First-principles data

[MACE-MPA-0 (machine-learned potential)] ordered In0.5Al0.5P (P-4m2, #115), uniaxial strain ε = -3% along [001]: cell volume per atom = 23 Å³/atom
[r2SCAN] InSb (remark: without LO-TO splitting): maximum zone-center phonon frequency (no LO-TO splitting) = 174 1/cm; vs experimental value: highest zone-centre phonon 179.5 cm⁻¹ (300 K, THz-TDS and far-FTIR reflectivity)
[r2SCAN] fluorite-type CoSi2, ε_biax = +0.75% in the (001) plane: computed band gap E_g = 0.0 eV
[r2SCAN] Pt3Gd (Pm-3m, #221): net spin moment = 1.8 μB per atom
[LDA] Ta2O5 (Cmmm, #65), ε_biax = +0.8% in the (001) plane: computed band gap E_g = 2.1 eV; vs experimental value: Ta2O5 (phase not stated): band gap 4.0 eV (n-type)
[HSE06@PBE] ordered Hf0.5Zr0.5Se2 (P-3m1, #164), ε_biax = +2.25% in the (0001) plane: computed band gap E_g = 1.0 eV
[PBE] WSe3 (P4/nmm) (remark: doubtful): c = 6.771 Å
[rev-vdW-DF2] CdGeSb2Te5 (P3m1, #156), ε_biax = +1% in the (0001) plane: cell volume per atom = 31 Å³/atom